DFT results

[optB86b-vdW] L12 AgPt3 [Pm-3m], +1% uniaxial strain along [110] (remark: doubtful): near-Fermi-level density of states (DOS, window half-width ≈ 0.2 eV) = 0.948 states/eV per atom
[r²SCAN] GaRbC2O6 [R-3]: min. optical phonon freq. at Γ (imag. as negative) = 81.97 cm-1, average high-frequency dielectric constant = 2.615, static refractive index n(0) averaged over directions = 1.617, ne − no = -0.194
[GGA-PBEsol] Ag2LaMg [R-3m]: min. optical phonon freq. at Γ (imag. as negative) = 86.77 cm-1
[HSE] AlIn2Sb3 [P3m1]: computed smallest valence-to-conduction band gap at the same k-point = 0.783 eV
[r²SCAN] RbCdCl3 [P63/mmc]: volume = 29.1 A^3/atom; vs experimental value: RbCdCl3 (Pnma): volume = 26.90 Å³/atom (diffraction)
[EAM (force field)] W4Mo [C2/m]: volume = 15.9 A^3/atom
[SOGGA] Sc2SeO [R-3m]: min. optical phonon freq. at Γ (imag. as negative) = 190.9 cm-1
[r²SCAN] BaGe2 [P-3m1]: volume = 27.9 A^3/atom; vs experimental value: BaGe2 (I41/amd): volume = 27.76 Å³/atom (diffraction)
[r²SCAN] In2SeBr4 [I4/mmm] (remark: doubtful): effective mass of electrons = 0.63 m0
[HSE] Bi2TeS [R3m]: min. optical phonon freq. at Γ (imag. as negative) = -84.89 cm-1
[PET-OMAD-S+D3(BJ) (machine-learned potential)] Ga2SiTe [I-42d]: volume = 24.6 A^3/atom
[GGA-PBEsol] Bi2Ca2O7 [P-1]: compression modulus = 72 GPa